Calculated properties

Au1 Bi3 Pd1 in Pm, #6
functional: r²SCAN+rVV10
cell volume per atom: 25.4 Å3/atom

Tc3P in C2/m
functional: r2SCAN
cell volume per atom: 13.3 Å3/atom

Ag1 Hg1 Zr1 in Pnma, #62
functional: r2SCAN
cell volume per atom: 20.2 Å3/atom

Ga1 Ge1 Ni1 in Cmce, #64
functional: r2SCAN
cell volume per atom: 14.4 Å3/atom

C1 Ta1 in P6₃/mmc, #194
functional: r2SCAN
cell volume per atom: 11.1 Å3/atom
measured: C1 Ta1 (Fm-3m): volume 11.04 Å³/atom (diffraction)

Li1 O2 Y1 in P6₃/mmc, #194
functional: HSE06
cell volume per atom: 14.9 Å3/atom
measured: Li1 O2 Y1 (P21/c): volume 12.87 Å³/atom (diffraction)

Lu1 Nb1 O6 Sn2 in R3, #146
functional: r2SCAN
cell volume per atom: 17.9 Å3/atom

ZrTaCo4 in F-43m
functional: r2SCAN
cell volume per atom: 13.4 Å3/atom

Ce2 Cl2 F2 O14 Y4 Zr3 in P3̄m1, #164
functional: r²SCAN+rVV10
cell volume per atom: 13.8 Å3/atom

Ti5Ta2Re3Ni2Cu6 in P4/mmm
functional: r2SCAN
cell volume per atom: 13.9 Å3/atom

B2 C3 Hf2 Ta2 in P6̄m2, #187
functional: r2SCAN
cell volume per atom: 11.0 Å3/atom

Na2 Si1 Te4 Zn1 in I4̄2m, #121
functional: r²SCAN+rVV10
cell volume per atom: 32.8 Å3/atom

Mo1 Ta5 Te4 in Cmmm, #65
functional: r²SCAN+rVV10
cell volume per atom: 22.1 Å3/atom

Bi2 Mn2 Ni1 O8 in C2/m, #12
functional: r²SCAN+U+rVV10
cell volume per atom: 12.4 Å3/atom

ZnHPTeO6 in P21
functional: r²SCAN+D4
cell volume per atom: 11.5 Å3/atom

Ga2 Ir1 La1 in Cmcm, #63
functional: r2SCAN
cell volume per atom: 20.4 Å3/atom

Ge6 N1 Sc10 in P3̄1m, #162
functional: r2SCAN
cell volume per atom: 18.8 Å3/atom

Ce1 Pt3 in Pm3̄m, #221
functional: r2SCAN
cell volume per atom: 17.8 Å3/atom

Fe1 Ga4 in Im3̄m, #229
functional: r2SCAN
cell volume per atom: 17.0 Å3/atom

V3Mn2 in R-3m
functional: r2SCAN
cell volume per atom: 12.9 Å3/atom

Ba8 Ca3 Hg1 O24 Se4 in Pm3̄m, #221
functional: r2SCAN
cell volume per atom: 13.9 Å3/atom

full-Heusler Ni₂MnSn
functional: r2SCAN
cell volume per atom: 13.6 Å3/atom
measured: volume 13.91 Å³/atom (diffraction)

B1 Cr3 Si5 in Cmcm, #63
functional: PBEsol
cell volume per atom: 10.9 Å3/atom

Na1 P1 Sn1 in R3m, #160
functional: r²SCAN+rVV10
cell volume per atom: 25.6 Å3/atom

Ir5 Mo1 Pt3 in P4₂/mcm, #132
functional: r2SCAN
cell volume per atom: 14.7 Å3/atom

NaCu3Re4O12 in Im-3
functional: r2SCAN
cell volume per atom: 10.4 Å3/atom

CsSc2O2N in P-3m1
functional: r²SCAN+rVV10
cell volume per atom: 14.3 Å3/atom

Hf₂SnN MAX phase in P6₃/mmc, #194
functional: r2SCAN
cell volume per atom: 16.6 Å3/atom

MgZnGaS3Cl in Pm
functional: HSE06
cell volume per atom: 22.1 Å3/atom

Cu1 Mo6 N2 Zn3 in R32, #155
functional: r2SCAN
cell volume per atom: 12.8 Å3/atom

Cs3 F6 La1 in Ia3̄, #206
functional: r²SCAN+rVV10
cell volume per atom: 26.8 Å3/atom

Y3SbSe3 in I4132
functional: r²SCAN+rVV10
cell volume per atom: 29.3 Å3/atom